calcite-type GaBO3, +2.4% biaxial strain parallel to (0001) | GGA-PBEsol | volume 9 A^3/atom; vs lab value: unstrained GaBO3 (R-3c): volume 8.53 Å³/atom (100 K, diffraction)
Ca2PI (R-3m), +2.4% uniaxial strain along [11-20] | WC | computed electronic band gap 1.6 eV
GeSi5C2 (R3m), +1% biaxial strain parallel to (0001) | LDA | mean density of states in a window of roughly ±0.2 eV centred on EF 0.227 states/eV per atom
InScO3 (P63/mmc) | GGA-PBEsol | volume 13 A^3/atom